Compound & Symmetry & System & experimental value & Method & Cell volume per atom [Å³ per atom] \\
\hline
MgGe2ZrO5 & P3m1 & +0.75% biaxial strain in the (0001) plane & - & r2SCAN+rVV10 & 15 \\
Si$_2$TaTi & Pmmm & - & - & DFT-PBE & 15 \\
AuSn$_2$ & Fm-3m & - & AuSn2 (Pbca): volume 23.72 Å³/atom (diffraction) & DFT-PBE & 26 \\
CdPbS$_2$ & P3m1 & - & - & rev-vdW-DF2 & 25 \\
CLYC (Cl$_6$Cs$_2$LiY) & - & - & volume 28.82 Å³/atom (diffraction) & DFT-r2SCAN & 29 \\
O$_4$VW & Cmmm & biaxial ε$_∥$ = +2%, (001) plane & - & DFT (LDA) & 10 \\
ordered Ge$_{0.5}$Si$_{0.5}$O$_2$ & C222$_1$ & - & - & DFT-r2SCAN & 14 \\
BaO2 & Pnma & - & BaO2 (I4/mmm): volume 16.33 Å³/atom (diffraction) & DFT-r2SCAN & 17 \\